{"formula": "Zr2Si", "sg": "I4/mcm", "xc": "TM", "volume [Å³/atom]": 19.1, "expt.": "volume = 19.39 Å³/atom (diffraction)"}
{"formula": "BaSr3SbBr5", "sg": "Imm2", "case": "-2.4% biaxial strain in the (010) plane, other dimensions held", "xc": "DFT-r2SCAN", "energy relative to the unstrained cell [meV/atom]": 8.909, "mean in-plane stress, positive in tension [GPa]": -1.672}
{"formula": "orthorhombic SnO₂", "sg": "Ibam", "xc": "MACE-MPA-0 (machine-learned potential)", "volume [Å³/atom]": 17.7, "expt.": "SnO2 (P42/mnm): volume = 11.92 Å³/atom (diffraction)"}
{"formula": "orthorhombic V₂NbCN₂", "sg": "Amm2", "case": "with the lattice vectors of NbMo₂CN₂", "xc": "SCAN", "density of states within about 0.2 eV of the Fermi level [states/eV per atom]": 0.628}
{"formula": "hexagonal VSnTe₄", "sg": "P6̄m2", "xc": "PBEsol+DMFT", "largest lasting moment of a d shell in the paramagnet [μB]": 0.851, "largest instantaneous moment of a d shell [μB]": 2.022, "mass enhancement of the quasiparticles": 1.536}
{"formula": "monoclinic SnCaSi₂O₇", "sg": "C2", "xc": "r2SCAN+D3(BJ)", "volume [Å³/atom]": 11.9}
{"formula": "In5AlP4As2", "sg": "P3m1", "xc": "DFT-PBEsol", "lowest optical phonon at the zone centre (negative if imaginary) [cm⁻¹]": 31.46}
{"formula": "tetragonal B₂PAs", "sg": "P4̄m2", "case": "shear strain of +4.5% between the [100] and [001] directions", "xc": "DFT-PBEsol", "remark": "without LO-TO splitting", "top optical phonon [cm-1]": 780}
{"formula": "orthorhombic Pb₂CdS₃", "sg": "Immm", "xc": "DFT-PBEsol", "remark": "without LO-TO splitting", "top optical phonon [cm-1]": 235}
{"formula": "tetragonal ordered Cs₀.₅K₀.₅MgAs", "sg": "P4mm", "case": "with the lattice vectors of CsKMg₂P₂", "xc": "ωB97X", "computed smallest direct gap [eV]": 6.065}
{"formula": "SrZrF6", "sg": "Fm-3m", "xc": "mBEEF", "volume [Å³/atom]": 21.9}
{"formula": "tetragonal RuCrZrMo", "sg": "P4mm", "xc": "DFT-HSE06", "computed band gap [eV]": 0.00}
{"formula": "2H-ZnSe", "case": "-1.5% biaxial strain parallel to (101̄0)", "xc": "PET-OMAD-S (machine-learned potential)", "volume [Å³/atom]": 22.0, "expt.": "unstrained ZnSe (P63mc): volume = 22.39 Å³/atom (diffraction)"}
{"formula": "rhombohedral GaAlPdBa", "sg": "R3m", "xc": "DFT-r2SCAN", "density of states within about 0.2 eV of the Fermi level [states/eV per atom]": 0.727, "mean Fermi velocity [10⁵ m/s]": 3.870, "Drude plasma energy (mean over directions) [eV]": 4.168, "Drude plasma energy (in the basal plane) [eV]": 4.655, "resistivity times mean free path, ρλ (mean over directions) [10⁻¹⁶ Ω m²]": 15.56, "resistivity times mean free path, ρλ (in the basal plane) [10⁻¹⁶ Ω m²]": 14.59}
{"formula": "monoclinic ordered HfS₀.₅Se₀.₅Te", "sg": "Pm", "xc": "LDA+SOC", "density of states within about 0.2 eV of the Fermi level [states/eV per atom]": 0.178}
{"formula": "cubic YMg₃", "sg": "Pm3̄m", "xc": "DFT-PBEsol", "bulk modulus [GPa]": 42}
{"formula": "L12 Mn3Pt", "sg": "Pm-3m", "xc": "PET-OMat-S (machine-learned potential)", "remark": "doubtful: the cells may differ in a second way, such as a distortion that only some of them made, so their differences needn't come from the stated change; without LO-TO splitting", "top optical phonon [cm-1]": 229}
{"formula": "hexagonal SnAuSr", "sg": "P6₃/mmc", "case": "with the lattice vectors of BaAuSn", "xc": "DFT-r2SCAN", "density of states within about 0.2 eV of the Fermi level [states/eV per atom]": 0.771, "Drude plasma energy (mean over directions) [eV]": 4.446, "Drude plasma energy (in the basal plane) [eV]": 5.321, "Drude plasma energy (along c) [eV]": 1.637, "resistivity times mean free path, ρλ (mean over directions) [10⁻¹⁶ Ω m²]": 16.70, "resistivity times mean free path, ρλ (in the basal plane) [10⁻¹⁶ Ω m²]": 12.43}
{"formula": "monoclinic ScSbTi₄O₁₁", "sg": "Cm", "xc": "DFT-r2SCAN", "volume [Å³/atom]": 12.0}
{"formula": "orthorhombic HgAuCsTe₂", "sg": "Cmme", "xc": "LDA+U", "computed band gap [eV]": 0.59}
{"formula": "rhombohedral ordered Mg₀.₂₅Hg₀.₂₅Zn₀.₅S", "sg": "R3m", "xc": "PET-OMat-S (machine-learned potential)", "remark": "without LO-TO splitting", "top optical phonon [cm-1]": 362}
{"formula": "rhombohedral Ag₃NaK₂Sb₂", "sg": "R3̄m", "xc": "DFT-PBEsol", "remark": "doubtful", "mean electronic relative permittivity": 10.98, "long-wavelength refractive index (mean over directions)": 3.314}
{"formula": "monoclinic Zn₂PbSeTe₂", "sg": "Cm", "xc": "AM05", "remark": "doubtful: it includes the strain energy of another functional's geometry", "energy of formation [eV/atom]": -0.35}
{"formula": "trigonal PtNbHfS₆", "sg": "P3m1", "case": "with the lattice vectors of HfTiPtS₆", "xc": "r2SCAN+rVV10", "remark": "without LO-TO splitting", "top optical phonon [cm-1]": 375}